DFT results

GLLB-SC predicts that GaPSe4 (P-42c) (pressure: 0.5 GPa) has a calculated smallest direct gap of 2.909 eV.

M05 predicts that HgAlPSe (R3m) has a calculated smallest direct gap of 2.608 eV.

r2SCAN predicts that CuLu3Sb2Te2 (P-4m2) has a calculated smallest direct gap of 1.204 eV.

HSE06 gives AlAsO4 (I-4) ((001) in-plane biaxial strain of +1%) a calculated smallest direct gap of 6.484 eV, an energy relative to the unstrained cell of 0.150 meV/atom and a mean in-plane stress, positive in tension of 0.339 GPa.

M06-SX gives β-NaFeO2-type MgSiN2 ((001) in-plane biaxial strain of -0.8%) a calculated smallest direct gap of 6.481 eV. In experiments on MgSiN2 (Pna21), the smallest direct gap is 6.35 eV (film, optical transmittance).

r2SCANh+SOC predicts that LaAu5F8 (I-4m2) has a calculated smallest direct gap of 2.002 eV.

HSE06 predicts that MgY2SiO6 (I4/m) has a calculated smallest direct gap of 5.391 eV.

HSE03 gives 4H-SiC a calculated smallest direct gap of 4.171 eV. Measurements on SiC (cubic, F-43m) find a smallest direct gap of 6.0 eV (300 K).

HSE06 predicts that TaPtIn (F-43m) has a calculated smallest direct gap of 1.466 eV.

HSE12s predicts that In3Ga2AlSb6 (P3m1) has a calculated smallest direct gap of 0.247 eV.

HSE06 predicts that Ba2AgO2I (R-3m) has a calculated smallest direct gap of 3.924 eV.

HSE06 gives Lu2O2Te (P-3m1) (with the lattice vectors of Lu2O2Se) a calculated smallest direct gap of 1.514 eV.